{"formula": "cubic SiBr4", "sg": "P-43m", "xc": "PET-OMat-S+D3(BJ) (machine-learned potential)", "volume [Å³ per atom]": 35.5, "observed": "SiBr4 (P21/c): volume 33.91 Å³/atom (147 K, diffraction)"}
{"formula": "YNi2Si", "sg": "P63/mmc", "xc": "GGA-PBE", "formation energy [eV per atom]": -0.68}
{"formula": "monoclinic Ga3AlP2As2", "sg": "Cm", "case": "ε_[001] = +1.5%, uniaxial", "xc": "GGA-PBE", "remark": "without LO-TO splitting", "highest zone-center phonon [cm⁻¹]": 414}
{"formula": "Sr2TiVO6", "sg": "P4/mmm", "xc": "r2SCAN meta-GGA", "lattice constant a [Å]": 3.870, "lattice constant c [Å]": 7.799, "density [g/cm³]": 5.260, "mean distance to the nearest neighbour [Å]": 2.094, "shortest distance from Sr to its first shell of neighbours [Å]": 2.737, "longest distance from Sr to its first shell of neighbours [Å]": 2.753}
{"formula": "trigonal BeZn3S4", "sg": "P3m1", "xc": "GGA-PBEsol", "electron effective mass [electron masses]": 0.21}
{"formula": "zabuyelite (Li2CO3)", "case": "(100) in-plane biaxial strain of -2.25%, no out-of-plane cell relaxation", "xc": "GLLB-SC", "calculated band gap [eV]": 8.59, "observed": "unstrained Li2CO3 (C2/c): optical gap 7.5 eV (roughly, between 7.1 and 7.6 eV by the onset's assumed shape, at 295 K, by reflection electron energy loss spectroscopy)"}
{"formula": "rhombohedral Hf2IrAgSn2", "sg": "R3m", "case": "ε_[1-100] = -0.8%, uniaxial", "xc": "DFT-LDA", "hole mass (harmonic mean over directions) [m_e]": 0.472, "energy relative to the unstrained cell [meV/atom]": 0.765, "uniaxial stress, positive in tension [GPa]": -1.427}
{"formula": "monoclinic Cs2PbSe3", "sg": "C2/m", "case": "external pressure of 3 GPa", "xc": "HSE06@PBE", "calculated band gap [eV]": 0.82}
{"formula": "hexagonal NbN", "sg": "P63mc", "xc": "GGA-PBEsol", "volume [Å³ per atom]": 12.9, "observed": "NbN (Fm-3m): volume 10.50 Å³/atom (diffraction)"}
{"formula": "trigonal ZrSnS2Se2", "sg": "P3m1", "xc": "optB88-vdW", "hole mass (harmonic mean over directions) [m_e]": 0.320}
{"formula": "cubic PdSnSe", "sg": "P213", "xc": "GGA-PBE", "density [g/cm³]": 7.781, "mean distance to the nearest neighbour [Å]": 2.635, "lattice constant a [Å]": 6.379, "mean distance from the Pd site to its 6 nearest neighbours [Å]": 2.649}
{"formula": "hexagonal GaS", "sg": "P63mc", "xc": "PBE+D2", "remark": "doubtful: it includes the strain energy of another functional's geometry", "energy relative to the P-6m2 structure [meV/atom]": -0.13}
{"formula": "monoclinic ZrSnS4", "sg": "P2/m", "case": "external pressure of 0.5 GPa", "xc": "PBE+D3(BJ)", "lattice constant a [Å]": 5.655, "lattice constant b [Å]": 3.631, "lattice constant c [Å]": 6.384, "density [g/cm³]": 4.285, "mean distance to the nearest neighbour [Å]": 2.551, "shortest distance from Zr to its first shell of neighbours [Å]": 2.549}
{"formula": "rhombohedral In4AlN2Sb3", "sg": "R3m", "xc": "GGA-PBEsol", "remark": "doubtful", "density of states within about 0.2 eV of the Fermi level [states/eV per atom]": 0.204}
{"formula": "pyrite-type RuS2", "sg": "Pa-3", "xc": "r2SCAN meta-GGA", "remark": "without LO-TO splitting", "highest zone-center phonon [cm⁻¹]": 430}
{"formula": "orthorhombic PbSn", "sg": "F222", "case": "(100) in-plane biaxial strain of +0.5%", "xc": "GGA-PBEsol", "volume [Å³ per atom]": 29.3}
{"formula": "hexagonal K3Sb", "sg": "P63/mmc", "xc": "DFT-LDA", "lowest optical phonon at the zone centre (negative if imaginary) [cm⁻¹]": 38.02}
{"formula": "orthorhombic Pb4C3Ge", "sg": "Pmm2", "xc": "DFT-LDA", "remark": "doubtful: it includes the strain energy of another functional's geometry", "formation energy [eV per atom]": 1.14}
{"formula": "tetragonal WVO4", "sg": "I-4m2", "case": "I-4m2 symmetry prior to optimization", "xc": "GGA-PBE", "formation energy [eV per atom]": -2.08}
{"formula": "tetragonal Sr2RuSnO6", "sg": "P4/mmm", "xc": "GGA-PBE", "volume [Å³ per atom]": 13.2}
{"formula": "h-BN", "case": "(0001) in-plane biaxial strain of +1%", "xc": "GW (G₀W₀@PBE)", "calculated smallest direct gap [eV]": 5.005, "observed": "BN (hexagonal (h-BN), P63/mmc): smallest direct gap 6.4 eV (film, 300 K, photocurrent spectroscopy)"}
{"formula": "trigonal Cu3Se2Te", "sg": "P3m1", "case": "(0001) in-plane biaxial strain of +1%", "xc": "GGA-PBEsol", "volume [Å³ per atom]": 20.6}
{"formula": "orthorhombic Hf2CoNi3Si4", "sg": "C222", "xc": "r2SCAN meta-GGA", "magnetic moment [μB per atom]": 0.14}
{"formula": "FeBi2Se4", "case": "sheet", "xc": "GGA-PBE", "density of states within about 0.2 eV of the Fermi level [states/eV per atom]": 0.783, "spin polarisation near the Fermi level [%]": -3.81, "largest spin moment on one atom [μB]": 0.499}
{"formula": "wurtzite GaN", "sg": "P63mc", "xc": "GGA-PBE", "formation energy [eV per atom]": -0.44, "observed": "formation enthalpy -37.7 kcal/mol (standard heat of formation extracted from N2 equilibrium pressure curve, equilibrium N2 pressure)"}
{"formula": "orthorhombic WRu3O8", "sg": "Pmmm", "case": "(001) in-plane biaxial strain of -0.5%", "xc": "TPSS", "density of states within about 0.4 eV of the Fermi level [states/eV per atom]": 0.710}
{"formula": "orthorhombic FeSe2", "xc": "MACE-MPA-0 (machine-learned potential)", "remark": "without LO-TO splitting", "highest zone-center phonon [cm⁻¹]": 239}
{"formula": "rhombohedral Li2SnWTe6", "sg": "R3", "xc": "GGA-PBEsol", "volume [Å³ per atom]": 28.9}
{"formula": "rhombohedral Al4C3", "sg": "R-3m", "case": "(0001) in-plane biaxial strain of +3%", "xc": "PET-OMat-S+D3(BJ) (machine-learned potential)", "energy relative to the unstrained cell [meV/atom]": 25.81, "mean in-plane stress, positive in tension [GPa]": 11.35}
{"formula": "Ge3Si3N8", "sg": "Pm", "case": "+1.5% uniaxial strain along [100]", "xc": "DFT-LDA", "calculated smallest direct gap [eV]": 3.400}
{"formula": "AuAg3", "sg": "Cmmm", "xc": "r2SCAN meta-GGA", "remark": "doubtful", "mean Fermi velocity [10⁵ m/s]": 11.95}
{"formula": "orthorhombic Ca2LaMn4O8", "sg": "Amm2", "xc": "r2SCAN meta-GGA", "largest spin moment on one atom [μB]": 4.120}